1. CoRhIr₂ (I4/mmm): r2SCAN meta-GGA magnetic moment per atom 0.67 μB per atom
2. Fe₅Al₂ (R3̄m): r2SCAN meta-GGA magnetic moment per atom 1.73 μB per atom
3. U2Np3NbN6 (C2/m): r2SCAN meta-GGA magnetic moment per atom 0.73 μB per atom
4. Na₃YPa₂Te₆ (C2/m): r2SCAN+rVV10 magnetic moment per atom 0.00 μB per atom
5. Cr₆CN₃ (P1): r2SCAN meta-GGA magnetic moment per atom 0.00 μB per atom
6. Y₄NiRu₃ (I4/mmm): r2SCAN meta-GGA magnetic moment per atom 0.04 μB per atom
7. Ba₆Co₇F₂₆ (Cm): r2SCAN+U magnetic moment per atom 0.08 μB per atom
8. Y₂MnN₃ (Immm): r2SCAN meta-GGA magnetic moment per atom 0.00 μB per atom
9. C₁₂H₈Cl₂FeN₄ (P2₁/c): r2SCAN+rVV10 magnetic moment per atom 0.00 μB per atom
10. Mn5Te8 (C2/m): r2SCAN+rVV10 magnetic moment per atom 1.47 μB per atom
11. Ti₄FeAl₂O (P3̄m1): r2SCAN meta-GGA magnetic moment per atom 0.14 μB per atom
12. Li4CuOsO6 (C2): r2SCAN meta-GGA magnetic moment per atom 0.08 μB per atom
13. V₄Mo₃Mn (P4/mmm): r2SCAN meta-GGA magnetic moment per atom 0.00 μB per atom
14. EuSi₆ON₈ (Imm2): r2SCAN meta-GGA magnetic moment per atom 0.44 μB per atom
15. BaSr₃Zn (C2/m): r2SCAN meta-GGA magnetic moment per atom 0.17 μB per atom
16. Gd₅Ge₃C (P6₃/mcm): r2SCAN meta-GGA magnetic moment per atom 0.00 μB per atom
17. CuMn₂O₄ (Imma): r2SCAN+U magnetic moment per atom 1.00 μB per atom
18. KCrSe₂ (R3̄m): r2SCAN meta-GGA magnetic moment per atom 0.75 μB per atom [expt.: saturation moment per atom = 0.6825 μB (in a saturating field, 2 K, vibrating-sample magnetometry)]
19. Fe₂Co₃Pt₃ (Pmmm): r2SCAN meta-GGA magnetic moment per atom 1.65 μB per atom
20. Cs₂PaSnTe₄ (P2/m): r2SCAN+rVV10 magnetic moment per atom 0.12 μB per atom
21. Ba₃SrGa (P4₂/mnm): r2SCAN meta-GGA magnetic moment per atom 0.00 μB per atom
22. WFeSi (Pnma): r2SCAN meta-GGA magnetic moment per atom 0.00 μB per atom
23. UAm3O7 (Cmcm): r2SCAN+U magnetic moment per atom 1.73 μB per atom
24. NiCo₃(PO₄)₄ (Pm): r2SCAN+U magnetic moment per atom 0.00 μB per atom